First-principles data

Cd<sub>2</sub>SrTe<sub>4</sub>Y (P2/m) was studied in PBEsol, where its density of states within about 0.2 eV of the Fermi energy equals 0.509 states/eV per atom, its VRH shear modulus G equals 16.92 GPa, its aggregate Young's modulus Y (VRH) equals 44.66 GPa, its Poisson's ratio (Voigt–Reuss–Hill average) equals 0.320, its polycrystalline longitudinal sound velocity equals 3.214 km s⁻¹ and its v<sub>t</sub> (polycrystal) equals 1.654 km s⁻¹.
Within PBEsol, AlB2-type CrB2 (P6/mmm) (+3% biaxial strain in the (0001) plane) is found to have a density of states within about 0.2 eV of the Fermi energy of 0.842 states/eV per atom, an average v<sub>F</sub> of 2.772 10⁵ m/s, a spin polarisation in the vicinity of the Fermi level of 35.96 %, a largest on-site spin moment of 0.283 μ_B, a strain energy E<sub>s</sub> of 16.65 meV/atom and a mean in-plane stress (negative in compression) of 14.39 GPa. In the lab, unstrained CrB2 (hexagonal C32 (AlB2-type), P6/mmm) shows an ordered moment of 0.5 μB (single crystal, for Cr, neutron scattering).
EuLaMn<sub>2</sub>O<sub>6</sub> (P4/mmm) was studied in PBEsol, where its density of states within about 0.2 eV of the Fermi energy equals 1.246 states/eV per atom, its spin polarisation in the vicinity of the Fermi level equals 81.07 % and its largest on-site spin moment equals 6.421 μ_B.
Within r2SCAN, Ge<sub>2</sub>Te (Cmcm) is found to have a density of states within about 0.2 eV of the Fermi energy of 0.109 states/eV per atom.
MoSn2S5Se (P3m1) was studied in r²SCAN+SOC, where its density of states within about 0.2 eV of the Fermi energy equals 0.154 states/eV per atom.
Within PBEsol, Ga<sub>3</sub>PdSr<sub>2</sub> (P-6m2) is found to have a density of states within about 0.2 eV of the Fermi energy of 0.639 states/eV per atom.
Al<sub>5</sub>CoCu<sub>4</sub> (P4/mmm) was studied in PBEsol, where its density of states within about 0.2 eV of the Fermi energy equals 0.331 states/eV per atom, its spin polarisation in the vicinity of the Fermi level equals -9.99 % and its largest on-site spin moment equals 0.409 μ_B.
Within BEEF-vdW, Co<sub>2</sub>CrNPd (P4/mmm) is found to have a density of states within about 0.2 eV of the Fermi energy of 1.001 states/eV per atom, a spin polarisation in the vicinity of the Fermi level of -3.33 % and a largest on-site spin moment of 2.106 μ_B.
Within LDA, BaCo2As2 (I4/mmm) is found to have a density of states within about 0.2 eV of the Fermi energy of 0.970 states/eV per atom.
AuSbTe<sub>2</sub> (Cmmm) was studied in AM05, where its density of states within about 0.2 eV of the Fermi energy equals 0.472 states/eV per atom.
Within optB86b-vdW, Ga<sub>2</sub>IrLa (Cmcm) is found to have a density of states within about 0.2 eV of the Fermi energy of 0.651 states/eV per atom.
full-Heusler Co<sub>2</sub>FeSi was studied in BEEF-vdW, where its density of states within about 0.2 eV of the Fermi energy equals 0.973 states/eV per atom, its average v<sub>F</sub> equals 2.423 10⁵ m/s, its spin polarisation in the vicinity of the Fermi level equals -63.75 %, its VRH shear modulus G equals 91.03 GPa, its aggregate Young's modulus Y (VRH) equals 236.7 GPa and its C<sub>11</sub> equals 266.4 GPa.
Within r2SCAN, Fe<sub>4</sub>NiPt<sub>4</sub> (I4/mmm) is found to have a density of states within about 0.2 eV of the Fermi energy of 0.845 states/eV per atom, a spin polarisation in the vicinity of the Fermi level of -64.94 % and a largest on-site spin moment of 3.126 μ_B.
Within PBEsol, AgAl<sub>2</sub>Co<sub>2</sub>Cu<sub>3</sub> (R3m) is found to have a density of states within about 0.2 eV of the Fermi energy of 0.727 states/eV per atom, a spin polarisation in the vicinity of the Fermi level of -28.92 % and a largest on-site spin moment of 0.655 μ_B.
Within PBEsol, La2Pd2Au3 (C2/m) (+1.5% biaxial strain in the (010) plane, other dimensions held) is found to have a density of states within about 0.2 eV of the Fermi energy of 0.453 states/eV per atom, a strain energy E<sub>s</sub> of 6.321 meV/atom and a mean in-plane stress (negative in compression) of 3.163 GPa.
Co4Pt3 (I4/mmm) was studied in r²SCAN+SOC, where its density of states within about 0.2 eV of the Fermi energy equals 0.882 states/eV per atom, its largest on-site spin moment equals 2.029 μ_B and its magnitude of the largest atomic orbital magnetic moment equals 0.079 μ_B.
Within mBEEF, CsCl-type RuV (initial structure: CsCl type) is found to have a density of states within about 0.2 eV of the Fermi energy of 1.551 states/eV per atom and an average v<sub>F</sub> of 3.268 10⁵ m/s.
Ge3Si3C2 (Pm) (+1% biaxial strain in the (001) plane) was studied in GFN1-xTB (tight binding), where its density of states within about 0.2 eV of the Fermi energy equals 0.144 states/eV per atom, its strain energy E<sub>s</sub> equals 1.474 meV/atom and its mean in-plane stress (negative in compression) equals 1.364 GPa.
Au<sub>4</sub>In (Imma) was studied in r2SCAN, where its density of states within about 0.2 eV of the Fermi energy equals 0.298 states/eV per atom.
Co<sub>2</sub>MoPtSi<sub>5</sub> (Cm) (constrained to the MoCo<sub>2</sub>NiSi<sub>5</sub> lattice) was studied in PBEsol, where its density of states within about 0.2 eV of the Fermi energy equals 0.089 states/eV per atom.
Within HSE06+D3(BJ), AsS (P6<sub>3</sub>mc) (remark: doubtful) is found to have a density of states within about 0.2 eV of the Fermi energy of 0.686 states/eV per atom.
Within vdW-DF-C09, YRu3AlSn (P-6m2) (remark: doubtful) is found to have a density of states within about 0.2 eV of the Fermi energy of 1.248 states/eV per atom.
Within LDA, AgCu<sub>2</sub>Se<sub>4</sub>Sn (I-42m) is found to have a density of states within about 0.2 eV of the Fermi energy of 0.572 states/eV per atom.
Al<sub>2</sub>CoMnRh<sub>2</sub>Ti<sub>2</sub> (P-4m2) was studied in PBEsol, where its density of states within about 0.2 eV of the Fermi energy equals 0.330 states/eV per atom.
FeMnPdRh (I-4m2) (at a pressure of 3 GPa) was studied in PBEsol, where its density of states within about 0.2 eV of the Fermi energy equals 0.758 states/eV per atom, its average v<sub>F</sub> equals 3.054 10⁵ m/s, its spin polarisation in the vicinity of the Fermi level equals 36.64 % and its largest on-site spin moment equals 3.237 μ_B.
Within mBEEF, BiO<sub>6</sub>Ru<sub>2</sub>Sc (C2/m) is found to have a density of states within about 0.2 eV of the Fermi energy of 0.548 states/eV per atom.
AlIn<sub>3</sub>Pt<sub>4</sub> (I4/mmm) was studied in rev-vdW-DF2, where its density of states within about 0.2 eV of the Fermi energy equals 0.382 states/eV per atom.
Cu<sub>2</sub>FePt<sub>3</sub> (P4/mmm) was studied in SOGGA, where its density of states within about 0.2 eV of the Fermi energy equals 0.553 states/eV per atom, its spin polarisation in the vicinity of the Fermi level equals -46.43 % and its largest on-site spin moment equals 3.133 μ_B.
Within HSE06, CoNiPt<sub>2</sub> (P-6m2) (constrained to the CoNiCu<sub>2</sub> lattice) is found to have a density of states within about 0.2 eV of the Fermi energy of 0.376 states/eV per atom, a spin polarisation in the vicinity of the Fermi level of -36.37 % and a largest on-site spin moment of 2.143 μ_B.
Within SOGGA, Fe<sub>7</sub>Mn<sub>3</sub> (P3m1) ([0001], [11-20] shear strain component = +2.25%) is found to have a density of states within about 0.2 eV of the Fermi energy of 1.235 states/eV per atom.
Hf6CoGa2 (P-62m) (at 8 GPa) was studied in r2SCAN, where its density of states within about 0.2 eV of the Fermi energy equals 0.971 states/eV per atom.
Cu2Ni3Sn2 (C2/m) (at 3 GPa) was studied in rev-vdW-DF2, where its density of states within about 0.2 eV of the Fermi energy equals 0.569 states/eV per atom.